Calculations on substitutional gold on the palladium site in PdSn4 (C2/m) (substituted fraction x = 1/6) with LDA yield a D(E) averaged from about 0.4 eV below to about 0.4 eV above EF of 0.448 states/eV per atom.
With HSE03, we obtain for a neutral boron-site vacancy in MgRh2PdB (P4/mmm) (30-site supercell) a D(E) averaged from about 0.4 eV below to about 0.4 eV above EF of 0.726 states/eV per atom.
Calculations on substitutional tantalum on the titanium site in Ti2Rh6B (Fm-3m) (substituted fraction x = 1/8) with r²SCAN+SOC yield a D(E) averaged from about 0.4 eV below to about 0.4 eV above EF of 0.518 states/eV per atom.
Calculations on substitutional tantalum on the vanadium site in MgV2O4 (I41/amd) (substituted fraction x = 1/8) with r²SCAN yield a D(E) averaged from about 0.4 eV below to about 0.4 eV above EF of 0.314 states/eV per atom, a near-EF spin polarization of 21.85 %, a cell spin magnetic moment of 2.538 μ_B and a largest atomic spin magnetic moment of 2.010 μ_B.
Calculations on Pt5SnP (P4/mmm) with MS-PBEl yield a D(E) averaged from about 0.4 eV below to about 0.4 eV above EF of 0.362 states/eV per atom.
With r²SCAN, we obtain for substitutional palladium on the nickel site (13-fold site) in Ni8N (Fm-3m) (substituted fraction x = 1/32) a D(E) averaged from about 0.4 eV below to about 0.4 eV above EF of 1.184 states/eV per atom, a near-EF spin polarization of -54.30 %, a cell spin magnetic moment of 13.87 μ_B and a largest atomic spin magnetic moment of 0.838 μ_B.
Calculations on Sn2TiS4TeSe (Cm) with rMS-RPBEl yield a D(E) averaged from about 0.4 eV below to about 0.4 eV above EF of 0.176 states/eV per atom.
With LDA+U, we obtain for copper sulfate (CuSO4) (P-42c) a D(E) averaged from about 0.4 eV below to about 0.4 eV above EF of 0.110 states/eV per atom, a near-EF spin polarization of -30.35 % and a largest atomic spin magnetic moment of 0.715 μ_B. Experimentally, CuSO4 (Pnma) has an ordered moment of 1 μB (powder, for Cu, neutron diffraction).